Computed values

Experiment gives undoped LaVO4 (monoclinic monazite, P21/c) a band gap of 3.5 eV (powder). When an iridium substitutional on vanadium (Ir(V)) in LaVO4 (lanthanum vanadium oxide) in P2_1/c (1 of 4 replaced) is calculated with DFT-HSE06, the computed largest energy gap near the Fermi level is 2.717 eV and the computed electronic gap between occupied and empty levels is 2.717 eV. When a (11-20) slab of V2GaC MAX phase (film 4.4 angstroms in thickness) is calculated with DFT-HSE06, the density of states within about 0.2 eV of the Fermi energy is 0.305 states/eV per atom. When Si3GeS4 in C2 is calculated with SCAN (remark: doubtful: it includes the strain energy of another functional's geometry), the E_f is -0.4 eV per atom. We ran TASK on a (010) slab of Ca2VO4 (calcium vanadium oxide) in Pbam (film 4.6 angstroms in thickness) and found that its largest single-site spin moment (m_max) is 1.156 μB. We ran HSE03 on BaBiBO4 in C2/m and found that its computed bandgap is 4.0 eV. When a tantalum substitutional on strontium (TaSr) in SrGeO3 in Pm-3m (1 of 8 replaced) is calculated with DFT-r2SCAN, the energy of substitution is 3.9 eV. We ran PET-OMat-S (machine-learned potential) on LiBa2AlS4 (lithium barium aluminum sulfide) in P2_1/m and found that its Hill shear modulus is 20.33 GPa, its VRH Young's modulus is 52.55 GPa, its Poisson's ratio (Voigt–Reuss–Hill average) is 0.292, its isotropic aggregate VP is 4.404 km s⁻¹, its shear sound speed (polycrystalline) is 2.385 km s⁻¹ and its θD from the mean sound velocity is 269.7 K. We ran PET-OMAD-S (machine-learned potential) on the Rh-In compound RhIn2 in P-62m and found that its lowest zone-center optical phonon frequency (negative if imaginary) is 77.03 1/cm. We ran HSE06+D3 on a 2D form of TiSnS3Se in Pm (2 ML) and found that its energy of cleavage is 0.2 J m⁻². We ran HSEsol on a (10-10) slab of Hf-Rh-Pd-Al compound Hf3RhPd2Al3 in P-62m (film 18.6 angstroms in thickness) and found that its computed bandgap is 0.0 eV. When the Ti-Nb-Mo-Al compound TiNb2Mo4Al in C2/m is calculated with DFT-HSE06 (remark: doubtful: the average over energy may be far from the value at the Fermi level itself, and can even change the other way), the density of states within about 0.4 eV of the Fermi energy is 0.730 states/eV per atom. We ran r2SCAN+D3(BJ)-ATM on Sr3AgIn in Cmcm and found that its density of states within about 0.2 eV of the Fermi energy is 0.808 states/eV per atom. We ran DFT-PBEsol on Zr2GaN (zirconium gallium nitride) in R3m (remark: without LO-TO splitting) and found that its highest optical phonon frequency at Γ is 530 1/cm. When Cu2ZnGeTe2Se2 in Fmm2 is calculated with PET-MAD-S 1.6 (machine-learned potential), the bulk elastic modulus is 57 GPa. We ran DFT-PBEsol on a (110) slab of Pd-Ni compound PdNi3 in P4/mmm (film 5.5 angstroms in thickness) and found that its surface energy is 2.3 J m⁻². We ran HISS on the neutral cobalt vacancy (VCo) in Sc-Co-Cu-Sn compound ScCoCuSn in F-43m (32-atom supercell) and found that its density of states within about 0.4 eV of the Fermi energy is 0.443 states/eV per atom. We ran rVV10 on an arsenic substitutional on sulfur (AsS) (site 6 of 6) in HfTiPtS6 (hafnium titanium platinum sulfide) in P3m1 (1 of 24 replaced) (remark: doubtful) and found that its total magnetic moment per cell is 0.456 μB and its largest single-site spin moment (m_max) is 0.097 μB. When the Sr-Ni-Zn compound SrNi2Zn3 in P6/mmm is calculated with DFT-r2SCAN, the lattice parameter a is 5.432 Å, the c is 3.848 Å, the ρ is 6.775 g/cm^3, the nearest-neighbor distance averaged over all atoms is 2.591 Å and the mean interatomic distance between zinc and its 8 nearest neighbouring atoms is 2.599 Å. We ran HISS on a (100) slab of Ca2CdSbBi in Cmc2_1 (film 4.7 angstroms in thickness) and found that its computed bandgap is 1.2 eV. We ran DFT (LDA) on a 2D form of NbS2 (niobium sulfide) in P-6m2 (4 ML) and found that its density of states within about 0.2 eV of the Fermi energy is 0.865 states/eV per atom. When an aluminum substitutional on zinc (AlZn) (site 1 of 2) in ordered Mg0.4Zn0.6O in Cm (1 of 9 replaced) is calculated with DFT-PBEsol (remark: doubtful: it relaxed to a cell whose proportions differ from the given one's by over 8%), the energy of substitution is -2.6 eV. Experimentally, ZnSiAs2 (chalcopyrite, I-42d) has a density of 4.69 g/cm³ (pycnometric). We ran DFT-r2SCAN on ZnSiAs2 in Ama2 and found that its ρ is 4.669 g/cm^3, its nearest-neighbor distance averaged over all atoms is 2.360 Å, its lattice parameter a is 7.924 Å, its unit cell dimension b is 7.911 Å, its c is 11.04 Å and its mean interatomic distance between silicon and its 4 nearest neighbouring atoms is 2.402 Å. When Ca2BiF in P21/c is calculated with BEEF-vdW (remark: doubtful: it includes the strain energy of another functional's geometry), the E_f is -2.0 eV per atom. We ran DFT-r2SCAN on In5BN3P3 in P3m1 and found that its density of states within about 0.4 eV of the Fermi energy is 0.073 states/eV per atom. When Fe substituting for Cu in WPt9Cu2 in P4/mmm (1 in 8) is calculated with r2SCAN+rVV10 (remark: doubtful), the total magnetic moment per cell is 5.168 μB. When the neutral indium vacancy (VIn) (site 3 of 3) in ordered In0.375Ga0.125Al0.5As in Cm (supercell size: 32 atoms, reference: pure elements) is calculated with DFT (LDA) (remark: doubtful: it includes the strain energy of another functional's geometry), the ΔEf is 3.5 eV. We ran DFT (LDA) on a (100) slab of MgGa2GeO6 in C2/c (film 8.3 angstroms in thickness) and found that its computed bandgap is 2.5 eV. When PtPbBi6I12 in R-3 is calculated with r2SCAN+D3(BJ), the lattice parameter a is 16.01 Å and the c is 11.04 Å. We ran HISS on a (110) slab of La-Zn compound LaZn4 in Cmcm (film 21.3 angstroms in thickness) and found that its vacuum work function is 3.6 eV. We ran r2SCAN+SOC on a (110) slab of Ti-V-Ru compound TiV2Ru in F-43m (film 4.2 angstroms in thickness) and found that its surface energy is 2.5 J m⁻². We ran DFT-HSE06 on a neutral Ag-on-Sc antisite (8-fold site) in Sc4Ag2CuAl in R-3m (32-atom cell) and found that its density of states within about 0.4 eV of the Fermi energy is 0.548 states/eV per atom. We ran BEEF-vdW on the V-Pd compound VPd in P4/nmm and found that its density of states within about 0.2 eV of the Fermi energy is 1.219 states/eV per atom.